First-principles data

At the r²SCAN level, Ca7Co8N8 (P-4m2) shows a bulk modulus K of 95 GPa. According to r2SCAN+rVV10, AgCoSbTe3 (P21) has a volume of 23.6 Å3/atom. At the r2SCAN+rVV10 level, Na2MnTeO6 (P-31c) shows an enthalpy of formation of -1.81 eV atom⁻¹. According to r²SCAN, MoCoGa (F-43m) has a ρ_calc of 8.58 g/cc, a ΔE vs. competing phases of 86 meV atom⁻¹ and an E_coh of 4.48 eV atom⁻¹. According to r2SCAN with independent particles and G0W0's gap, ordered Mg0.5Zn0.5O (I41/amd) (gap: G0W0, wavelength: 589, thickness: 500) has a spread in the absorption edge across light polarizations of 0.02 eV, an absorption coefficient at 589 nm of 0.00 per μm, a photovoltaic efficiency limit for an absorber thickness of 500 nm of 0.0 %, a high-frequency dielectric constant ε∞ in the independent-particle approximation of 3.38 and an Abbe no. of 51.3. At the r²SCAN level, V5W4S (Cmcm) shows a ρ_calc of 11.90 g/cc, a ΔE vs. competing phases of 59 meV atom⁻¹, an E_coh of 6.09 eV atom⁻¹ and a Fermi-level density of states of 0.69 per eV per atom. At the r²SCAN level, MnFeRh2 (Fm-3m) shows a net spin moment of 2.27 μB per atom. According to r²SCAN, the (213) surface of PdAg3 (I4/mmm) has an E_vac − EF of 4.38 eV. According to r²SCAN, LiBa3SbO6(01-12) (R-3c) (remark: may be polar) has a surface energy of 0.99 J/m2. According to r²SCAN, Tm7P3S6 (P-31m) has a ρ_calc of 6.49 g/cc and a ΔE vs. competing phases of 13 meV atom⁻¹. According to HSEsol, BaAg2SiTe4 (I-42m) has a volume of 31.1 Å3/atom. According to r²SCAN, InNbO4 (P2/c) has a G-modulus of 68 GPa and a Young's modulus E of 181 GPa. At the r2SCAN+rVV10 level, LiCuSc2Se4 (Pm) shows a hydrogenic donor binding energy of 49.0 meV, a hydrogenic donor radius of 9.3 angstrom and a static dielectric constant for point-charge screening of 15.8. According to HSE, beta-LiAlSiO4 (P6422) has a calculated band gap of 6.53 eV. At the r2SCAN+rVV10 level, SrLaAsS (R3m) shows a bulk modulus K of 59 GPa. According to HSE06+D3, cadmium hydroxychloride (P-3m1) has a calculated Eg^dir of 3.50 eV and a ρ_calc of 4.56 g/cc. According to r²SCAN, Co2Ni3Be4Si2 (Immm) has a volume of 9.8 Å3/atom. At the r2SCAN+U level, BaV10O15 (Cmce) shows a bulk modulus K of 175 GPa. At the the study of adsorption in HSE06+D4 (starting from r2SCAN+rVV10's structures) level, CuNiVO4(001) (Imma) (slab: large) shows a CO adsorption energy (HSE06+D4) of -0.66 eV. According to r²SCAN, KGd2H2S2(001) (I4/mmm) has a surface energy of 0.26 J/m2. According to DD-r2SCANH with spin-orbit coupling, LiIn5Se8 (P-42m) has a calculated band gap of 1.96 eV. According to r²SCAN, Ba4Sr4Y4Al3SiO17N2F (Cm) has an enthalpy of formation of -3.17 eV atom⁻¹. According to r²SCAN, barium ruthenate (P21/m) has a volume of 14.7 Å3/atom. As measured, BaRuO3 (R-3m) has a volume of 13.78 Å³/atom (diffraction). At the HSE level, Cd2GeSiN4 (Pc) shows a volume of 12.4 Å3/atom. According to r2SCAN+rVV10, CuGe2BP4 (I-4) has a net spin moment of 0.00 μB per atom. According to r²SCAN, a neutral carbon monovacancy in TiVGaC (P63mc) has a ΔM_tot per vacancy of 2.91 μB. According to r²SCAN, Pd3Se8 (P21) has a G-modulus of 13 GPa and a Young's modulus E of 32 GPa. At the the study of adsorption in HSE06 (starting from r2SCAN's structures) level, SmTiO2N(010) (Pmn21) shows an E_ads of CO (HSE06) of -0.32 eV. At the r²SCAN level, LiAsTeO6 (P-31c) shows a self-trapping energy EST of a hole of 0.85 eV and an energy of the self-trapped hole level above the valence band maximum of 2.18 eV. At the r²SCAN level, Nb3Sb2 (I4/mmm) shows a net spin moment of 0.00 μB per atom. According to r²SCAN, Mo3Ge2N2 (Pbcm) has a largest atomic magnetic moment of 0.32 μB, a μ_0M_s of 0.03 T, a spin polarization ratio at the Fermi energy (absolute value) of 8 % and a min(E_non-FM) − EFM of 468.8 meV per magnetic atom. At the r2SCAN+rVV10 level, GeOsSe (P21/c) shows an E_form of the lowest-energy stoichiometric antisite pair of 5.21 eV.